- CaSi2O5 (C2/c, no. 15), same cell size and shape as CaGe2O5: r2SCAN meta-GGA (remark: doubtful) hole mass (harmonic mean over directions) 2.604 m_e
- Gd3Sn7 (Cmmm, no. 65): DFT (PBEsol) volume 25.3 Å³/atom; vs experimental value: volume 25.91 Å³/atom (diffraction)
- ZrPd2Sb (P63/mmc): r2SCAN+rVV10 volume 18.5 Å³/atom
- SrGaBO4 (Pnma, no. 62): MACE-MPA-0 (machine-learned potential) volume 12.1 Å³/atom; vs experimental value: SrGaBO4 (Pccn): volume 14.18 Å³/atom (diffraction)
- C10H6Ga2F4N4 (C2/m), +3% uniaxial strain along [001], other dimensions held: DFT-LDA theoretical band gap 3.77 eV
- Nb2WMoO8 (Cmmm, no. 65): SevenNet-0 (machine-learned potential) (remark: doubtful: it relaxed to a cell whose proportions differ from the given one's by over 8%) volume 12.4 Å³/atom
- Nb3Ta7 (C2/m, no. 12): PET-MAD-S 1.6 (machine-learned potential) shear modulus (Hill average) 28.02 GPa, Young's modulus (Hill average) 78.27 GPa, Poisson's ratio (Hill average) 0.397, longitudinal speed of sound in a polycrystal 3.405 km/s, transverse speed of sound in a polycrystal 1.409 km/s, elastic Debye temperature 180.5 K; vs experimental value: Nb0.3Ta0.7 (alloy, Im-3m): Debye temperature 260 K (calorimetric, low-temperature specific heat)
- MoF3 (Pm-3m, no. 221): r2SCAN+SOC largest spin moment on one atom 2.592 μB, largest orbital moment on one atom, in size 0.076 μB; vs experimental value: MoF3 (rhombohedral VF3 type, R-3c): ordered moment 3 μB (for Mo, approximate, neutron diffraction)
- HfTaMn2 (I41/amd, no. 141): DFT (PBEsol) density of states within about 0.4 eV of the Fermi level 0.865 states/eV per atom, spin polarisation near the Fermi level -17.43 %, largest spin moment on one atom 0.278 μB, energy relative to the P4/mmm order 5.556 meV/atom
- CsBe4As3 (P4/mmm, no. 123), +3% strain along [001], no Poisson relaxation: mBEEF hole mass (harmonic mean over directions) 0.294 m_e, energy relative to the unstrained cell 3.774 meV/atom, uniaxial stress, positive in tension 2.156 GPa
- W2RuCo5 (Amm2, no. 38), uniaxial strain ∥ [010]: +1.5%: DFT-LDA volume 11.5 Å³/atom
- B2 VRu, uniaxial strain ∥ [111]: -1.2%: r2SCAN meta-GGA volume 13.3 Å³/atom; vs experimental value: unstrained VRu (Pm-3m): volume 13.50 Å³/atom (diffraction)
- V3Al (Cmcm, no. 63): r2SCAN meta-GGA volume 13.7 Å³/atom
- Zr3NbSi2 (Cmcm, no. 63): PET-OMAD-S (machine-learned potential) volume 18.0 Å³/atom
- CSe2 (P42/mnm, no. 136): HSE06+D3 theoretical smallest direct gap 3.279 eV
- Cu2SnTe3 (Cmc21, no. 36): r2SCAN meta-GGA lattice constant a 12.94 Å, lattice constant b 7.456 Å, lattice constant c 7.146 Å, density 6.055 g/cm³, mean distance to the nearest neighbour 2.608 Å, shortest distance from Te to its first shell of neighbours 2.573 Å; vs experimental value: Cu2SnTe3 (cubic, F-43m): density 6.29 g/cm³ (X-ray density, X-ray diffraction)
- Ga5N3P2 (R3m, no. 160): DFT-LDA (remark: doubtful: it includes the strain energy of another functional's geometry) energy of formation -0.47 eV/atom
- LaCr2AlO6 (R3): HSE06 hybrid DFT (remark: not the ground state) volume 10.7 Å³/atom
- CaIr2In7 (I4/mmm, no. 139): HSE12s theoretical band gap 0.00 eV
- RhAl2Cu2 (P4/m, no. 83), ε_biax = -1.5% in the (001) plane: DFT (PBEsol) volume 12.9 Å³/atom
- CuCrTe2 (Cm, no. 8): DFT-LDA (remark: not the ground state; doubtful: it includes the strain energy of another functional's geometry) energy of formation 0.07 eV/atom
- BaZnSi (P63/mmc, no. 194), ε_biax = -1.2% in the (10-10) plane: MVS density of states within about 0.2 eV of the Fermi level 0.177 states/eV per atom
- V6MoFe (Pm-3, no. 200): r2SCAN meta-GGA volume 13.2 Å³/atom
- tetragonal Y2Ge2O7: r2SCAN meta-GGA lattice constant a 6.814 Å, lattice constant c 12.41 Å, density 5.015 g/cm³, mean distance to the nearest neighbour 1.836 Å; vs experimental value: a = 6.802 Å
- CdHgZn2Te4 (Aem2), Cm order with 62% unlike pairs: MACE-MPA-0+D3(BJ) (machine-learned potential) volume 31.7 Å³/atom
- InAl3Sb3As (P3m1, no. 156), ε_biax = +1% in the (11-20) plane: PET-MAD-S 1.6 (machine-learned potential) energy relative to the unstrained cell 1.835 meV/atom, mean in-plane stress, positive in tension 1.015 GPa
- Ir5Ni (Cmmm, no. 65): DFT (PBEsol) bulk modulus 356 GPa
- BeCd3S2Se2 (R3m, no. 160): DFT (PBEsol) energy of formation -0.61 eV/atom
- Mn2NiMoO6 (R3, no. 146), under an applied pressure of 2 GPa: r2SCAN meta-GGA (remark: doubtful) density of states within about 0.2 eV of the Fermi level 0.410 states/eV per atom, largest spin moment on one atom 4.230 μB
- BaSiSb2O8 (C2/m, no. 12): SevenNet-0 (machine-learned potential) shear modulus (Hill average) 32.36 GPa, Young's modulus (Hill average) 80.38 GPa, Poisson's ratio (Hill average) 0.242, longitudinal speed of sound in a polycrystal 4.444 km/s, transverse speed of sound in a polycrystal 2.593 km/s, elastic Debye temperature 343.9 K
- Zr3AlN (Cmcm, no. 63), uniaxial strain ∥ [001]: -1.5%: MS0 density of states within about 0.2 eV of the Fermi level 0.544 states/eV per atom
- Pb3ZnSSe3 (Amm2, no. 38), under an applied pressure of 1 GPa: HSE06 hybrid DFT theoretical band gap 0.82 eV